Computed values

When CeO2 (Fm-3m) is measured, the smallest direct gap is 3.27 eV (cubic fluorite, powder, UV-vis absorption). Within DFT-HSE06, fluorite CeO2 is found to have a calculated smallest direct gap of 3.652 eV.
barium strontium calcium sulfide (Ba2SrCaS4) [P2/m, #10] was studied in GW (G0W0@r²SCAN), where its calculated smallest direct gap equals 3.814 eV.
Within ωB97X, Rb2Ag2SeTe [P-6m2, #187] ((10-10) plane strained biaxially by -3%) is found to have a calculated smallest direct gap of 4.723 eV.
Sr2SCl2 [R-3m, #166] was studied in r²SCANh, where its calculated smallest direct gap equals 5.209 eV.
Within DFT-HSE06, GaAlPAs [R3m, #160] is found to have a calculated smallest direct gap of 2.125 eV.
Within DFT-PBEsol, BaMg2P2 [I4/mmm] is found to have a calculated smallest direct gap of 1.086 eV.
Within mBEEF, BaSnHgO2Cl2 [Cm, #8] is found to have a calculated smallest direct gap of 3.126 eV.
Within DFT-HSE06, Rb2CaCl2I2 [I4/mmm, #139] is found to have a calculated smallest direct gap of 5.243 eV.
In the lab, SiC (3C, F-43m) shows a smallest direct gap of 6.0 eV (298 K). Within DFT-HSE06, 21R-SiC [R3m] is found to have a calculated smallest direct gap of 3.952 eV.
Within DFT-HSE06, InAl3As3Bi [P3m1, #156] is found to have a calculated smallest direct gap of 0.416 eV.
Within M08-SO, yttrium gold oxide (YAuO2) [P6_3/mmc, #194] is found to have a calculated smallest direct gap of 5.967 eV.
Within r²SCAN+D3(BJ), Ba2SiS4 [Ama2, #40] is found to have a calculated smallest direct gap of 3.680 eV.
Within HLE17, lead calcium tin telluride (Pb2CaSnTe4) [P2/m, #10] is found to have a calculated smallest direct gap of 1.116 eV.
Zn2OS [I-42d, #122] ((100) plane strained biaxially by -3.6%) was studied in DFT-HSE06, where its calculated smallest direct gap equals 2.578 eV.
WMo2Se2Te4 [P3m1, #156] ((0001) plane strained biaxially by -1%) was studied in HISS, where its calculated smallest direct gap equals 0.987 eV.
Within DFT-HSE06, K2PoI6 [I4/m, #87] is found to have a calculated smallest direct gap of 2.643 eV.
AlGa3GeO8 [Cm, #8] was studied in DD-r²SCANH, where its calculated smallest direct gap equals 6.192 eV.
zinc gallium aluminum oxide (Zn2Ga3AlO8) [R-3m, #166] was studied in DFT-r2SCAN, where its calculated smallest direct gap equals 3.684 eV.
Measurements on AlN (F-43m) find a smallest direct gap of 5.93 eV (film, spectroscopic ellipsometry). AlN [P42/mnm] was studied in DFT-PBEsol, where its calculated smallest direct gap equals 3.775 eV.
MgZnSeTe [Cc, #9] was studied in DFT (LDA), where its calculated smallest direct gap equals 1.597 eV.
Within B3LYP, Pb3SnSe2Te2 [R3m, #160] is found to have a calculated smallest direct gap of 1.092 eV.
Within DFT-HSE06, BeCd3Se2Te2 [Pmm2, #25] (with the lattice vectors of BeMg3Se2Te2) is found to have a calculated smallest direct gap of 1.648 eV.
In3AlP2As2 [R3m, #160] was studied in DFT-HSE06, where its calculated smallest direct gap equals 1.211 eV.
potassium cadmium telluride (K2CdTe2) [Ibam, #72] was studied in PBEsol+D3(BJ), where its calculated smallest direct gap equals 1.764 eV.
Within PBE0-1/3+SOC, KBrF2 [P6_3/mmc, #194] (with the lattice vectors of RbBrF2) is found to have a calculated smallest direct gap of 5.948 eV.
In experiments on TiO2 (anatase, I41/amd), the smallest direct gap is 3.98 eV (experiment quoted from earlier work). titanium oxide (TiO2) [C2/m, #12] was studied in DFT-HSE06, where its calculated smallest direct gap equals 4.335 eV.
Within B3PW91, K2GeBr4 [C2/m, #12] ((001) plane strained biaxially by -1%) is found to have a calculated smallest direct gap of 3.833 eV.
Experiment gives WO3 (P21/c) a smallest direct gap of 3.5 eV (direct optical gap, photoelectrochemical). Within DFT (LDA), gamma-WO3 (remark: doubtful: the cells may differ in a second way, such as a distortion that only some of them made, so their differences needn't come from the stated change) is found to have a calculated smallest direct gap of 1.554 eV.
Within DFT-HSE06, scandium indium aluminum nitride (ScInAl2N4) [P2/m, #10] is found to have a calculated smallest direct gap of 3.207 eV and a hole effective mass (harmonic mean over directions) of 0.555 mₑ.
InVO4 [Cmcm] (-1.5% biaxial strain in the (100) plane) was studied in DD-r²SCANH, where its calculated smallest direct gap equals 5.841 eV.
lithium scandium platinum silicide (LiScPtSi) [F-43m, #216] ((001) plane strained biaxially by -1%) was studied in DFT-PBEsol, where its calculated smallest direct gap equals 1.677 eV.
Measurements on unstrained HgS (hexagonal, P3121) find a band gap of 2.0 eV (300 K). Within HSE06+D3(BJ), cinnabar (HgS) (-4.5% equibiaxial strain in (10-10), other strain components zero) is found to have a calculated smallest direct gap of 1.921 eV.